Q: What does DD-r²SCANH give for K₃P in P3̄c1, #165?
A: The E_g^dir − E_g (DD-r2SCANH) is 0.09 eV.

Task: estimate the r²SCAN+rVV10 result for Bi₄Y₃O₈Cl₅ in P4mm, #99.
Answer: computed minimum direct energy gap 1.95 eV

Task: estimate the DFT-r2SCAN result for Re₂W₃Si₃C in P6₃/mcm, #193.
Answer: formation energy -0.05 eV atom⁻¹

Q: What does DFT-r2SCAN give for Fe3Rh4Sb in P4/mmm?
A: The maximum local magnetic moment is 3.46 μ_B, the magnetic polarization J is 0.00 T, the Fermi-level spin polarization magnitude is 0.0 % and the magnetic energy difference ΔE = E_other − E_FM (lowest-energy other order) is -5 meV per magnetic atom.

Task: estimate the r²SCAN+U result for MnCoNiLi₃O₆ in C2, #5.
Answer: total magnetic moment per atom 0.00 μB per atom

Experimentally, Rb2FeF5 (Pnma) has an ordered moment of 3.4 μB (for Fe, extrapolated to low temperature, non-collinear, neutron diffraction).
Task: estimate the r²SCAN+U result for Rb2FeF5 in Pnma.
Answer: maximum local magnetic moment 4.03 μ_B, magnetic polarization J 0.00 T and magnetic energy difference ΔE = E_other − E_FM (lowest-energy other order) -33 meV per magnetic atom

Q: What does r²SCAN+rVV10 give for Be₂KCsO₃ in C2/m, #12?
A: The average volume per atom is 16.4 A^3/atom.

Q: What does r²SCAN+rVV10 give for NpOCl₄ in I4/m, #87?
A: The average volume per atom is 25.9 A^3/atom.

Q: What does DFT-PBE give for Ta2Nb2B3C in Cmcm?
A: The average volume per atom is 11.4 A^3/atom.

As measured, CdTe (F-43m) has a volume of 34.01 Å³/atom (diffraction).
Q: What does DFT-r2SCAN give for rock-salt CdTe in Fm-3m?
A: The average volume per atom is 28.1 A^3/atom.

Q: What does DFT-r2SCAN give for AlFe₄Ge₃ in R3, #146?
A: The total magnetic moment per atom is 0.93 μB per atom.

Q: What does r²SCAN+U give for NaMnAsO4 in R-3?
A: The computed minimum direct energy gap is 2.87 eV.

Task: estimate the rev-vdW-DF2 result for ScTeI in Pmmn, #59.
Answer: total magnetic moment per atom 0.00 μB per atom

Q: What does DFT-r2SCAN give for PtCa₂N₂ in I4/mmm, #139?
A: The maximum local magnetic moment is 0.51 μ_B and the magnetic polarization J is 0.00 T.

Q: What does DFT-PBE give for PbPd₆Na in Fm3̄m, #225?
A: The total magnetic moment per atom is 0.00 μB per atom.

As measured, LaF3 (P-3c1) has a formation enthalpy of -1700 kJ/mol, or -4.404 eV/atom (298.15 K, fluorine bomb calorimetry).
Q: What does DFT-r2SCAN give for LaF₃ in Pmmn, #59?
A: The formation energy is -4.40 eV atom⁻¹.